MgHg3RhNi [C2/m, monoclinic], P = 12 GPa / GGA-PBEsol / volume per atom: 17.8 A^3/atom
MnCo2In3 [P4/mmm, tetragonal] / GGA-PBEsol / volume per atom: 15.2 A^3/atom
Cs2SrZn2SeS3 [Cm, monoclinic] / GGA-PBEsol / volume per atom: 27.8 A^3/atom
zinc-blende InSb / GGA-PBEsol / volume per atom: 34.7 A^3/atom [measured: volume 33.85 Å³/atom (diffraction)]
RuPdZn2 [P4/mmm, tetragonal] / PET-OMAD-S (machine-learned potential) / volume per atom: 13.4 A^3/atom
Al2NP [P3m1, trigonal], P = 5 GPa / r²SCAN / volume per atom: 14.4 A^3/atom
RbSeO4 [P-1, triclinic] / r²SCAN (remark: doubtful: it relaxed to a cell whose proportions differ from the given one's by over 8%) / volume per atom: 18.1 A^3/atom
In3AlP4 [Amm2, orthorhombic] / GGA-PBEsol / volume per atom: 24.0 A^3/atom
ErHBr2 [P63/mmc, hexagonal] / HSE06+D3(BJ) / volume per atom: 20.7 A^3/atom
TaTi2Mo3 [P4/mmm, tetragonal] / PET-MAD-S 1.6 (machine-learned potential) / volume per atom: 16.2 A^3/atom
Ti3Au [P4/mmm, tetragonal] / r²SCAN / volume per atom: 17.0 A^3/atom [measured: Ti3Au (Pm-3m): volume 17.83 Å³/atom (diffraction)]
Cd2Zn2STe3 [Amm2, orthorhombic] / HSE / volume per atom: 29.5 A^3/atom
HfSeH2 [Pmn21, orthorhombic] / r²SCAN / volume per atom: 12.0 A^3/atom
Mg4ZnS2Se3 [Imm2, orthorhombic], +1.5% (001) biaxial strain / r²SCAN / volume per atom: 24.3 A^3/atom
Sc2CoAg [P4/mmm, tetragonal], P = 3 GPa / LDA / volume per atom: 15.9 A^3/atom
YCuS2 [R-3m] / PBEsol+U / volume per atom: 24.9 A^3/atom [measured: YCuS2 (Pnma): volume 21.06 Å³/atom (diffraction)]